Computed values

r2SCAN predicts that Sb substituting for Si (Sb$_{\mathrm{Si}}$) (5-fold site) in tetragonal CaCu$_4$Si$_3$ (P4/mmm, No. 123) (substitution level 1/12) has a density of states within about 0.4 eV of the Fermi level of 0.325 states/eV per atom.

HSE06 gives a neutral vacant Pd site (Va$_{\mathrm{Pd}}$) (next to 2 Ca, 8 Pd and 2 Y) in tetragonal CaPd$_6$Y (P4/mmm, No. 123) (supercell of 32 atoms) a density of states within about 0.4 eV of the Fermi level of 0.328 states/eV per atom.

r2SCAN gives tetragonal AlAs$_5$Ga$_2$In$_2$ (I$\bar{4}$m2, No. 119) a lattice constant a of 4.124 Å and a lattice constant c of 29.34 Å.

HSE06 predicts that tetragonal Pb$_2$SSe (I4$_1$/amd, No. 141) has a computed band gap of 0.80 eV. Experiment gives PbS0.5Se0.5 (alloy, Fm-3m) a band gap of 0.33 eV (300 K).

HLE16 predicts that tetragonal Br$_5$Cs$_2$Ni (I4mm, No. 107) has a largest spin moment on one atom of 0.688 μB.

LDA gives the (110) surface of VNi2Zn (P4/mmm) (3.6 Å film) a density of states within about 0.2 eV of the Fermi level of 1.164 states/eV per atom.

HSE06 gives orthorhombic Al$_2$Mo$_3$W$_3$ (Pmm2, No. 25) an elastic Debye temperature of 463.8 K.

PBEsol predicts that a sheet of SnAt2 (P63mc) (1 layer) has a hole mass (harmonic mean over directions) of 0.743 m_e.

r2SCAN gives the (110) face of tetragonal PtRhRu$_2$ (P4mm, No. 99) (7.6-Å-thick slab) a mean distance to the nearest neighbour of 2.574 Å, a distance between the film's outermost nuclei of 5.711 Å and a shortest distance between two atoms of 2.506 Å.

PET-OMAD-S+D3(BJ) (machine-learned potential) gives Ba8Pd4TeS3 (C2/m) a formation energy of -1.14 eV per atom.

r2SCAN predicts that Al3In5P8 (C2/m) has a formation energy of -0.12 eV per atom.

PBEsol gives cubic FeMnTa$_2$ (Fm$\bar{3}$m, No. 225) (remark: without LO-TO splitting) a highest zone-center phonon frequency of 259 cm⁻¹.

r²SCAN+D3(BJ)-ATM gives Cl substituting for C (Cl$_{\mathrm{C}}$) (site 1 of 2) in AlC$_3$Ta$_4$ MAX phase (dopant: Cl, 4.17%) a density of states within about 0.4 eV of the Fermi level of 0.316 states/eV per atom.

HSE06 gives F substituting for O (next to 6 Ba) in Ba3NiO5 (I4/mcm) (1 in 20) a density of states within about 0.4 eV of the Fermi level of 0.147 states/eV per atom, a spin polarisation near the Fermi level of -85.82 %, a net spin moment of the cell of 15 μB and a largest spin moment on one atom of 2.057 μB.

HSE06 predicts that the (010) face of monoclinic Co$_2$Sn$_3$Y$_3$ (C2/m, No. 12) (8.6-Å-thick slab) has a work function of 4.32 eV.

r2SCAN predicts that Ta substituting for Y in YPtSn (P31m) (1 in 9) has a substitution energy of 2.84 eV.

r2SCAN gives the (001) face of orthorhombic CuSn$_2$ (Pnma, No. 62) (5.9-Å-thick slab) a computed band gap of 0.00 eV.

r2SCAN predicts that In substituting for Sn (In$_{\mathrm{Sn}}$) in rhombohedral Pd$_4$ScSn$_2$Y (R$\bar{3}$m, No. 166) (substitution level 1/8) has a density of states within about 0.4 eV of the Fermi level of 0.467 states/eV per atom.

HSE06 gives the (001) face of monoclinic Br$_2$Cl$_4$Cs$_2$Zr (C2/m, No. 12) (12.2-Å-thick slab) a computed smallest direct gap of 4.576 eV.

PBEsol gives tetragonal GaNSr (P4/nmm, No. 129) a lowest optical phonon at the zone centre (negative if imaginary) of 65.16 cm⁻¹.

SevenNet-l3i5 (machine-learned potential) gives orthorhombic Cu$_2$GeHgSe$_2$Te$_2$ (Fmm2, No. 42) (remark: without LO-TO splitting) a highest zone-center phonon frequency of 230 cm⁻¹.

MACE-MPA-0+D3(BJ) (machine-learned potential) predicts that Pb substituting for Ga (Pb$_{\mathrm{Ga}}$) (site 4 of 4) in monoclinic Ga$_4$S$_3$Se (C2/m, No. 12) (substitution level 1/24) has a substitution energy of 1.51 eV.

r2SCAN gives a sheet of Zr2VS4Te2 (Cm) (1 layer) (remark: doubtful: it includes the strain energy of another functional's geometry) a formation energy of -1.28 eV per atom.

vdW-DF-cx gives a (0001) film of Nb4W3 (about 13 Å thick ({111} on the underlying cubic axes), with Cr for the outermost W) (remark: doubtful) a density of states within about 0.2 eV of the Fermi level of 0.922 states/eV per atom.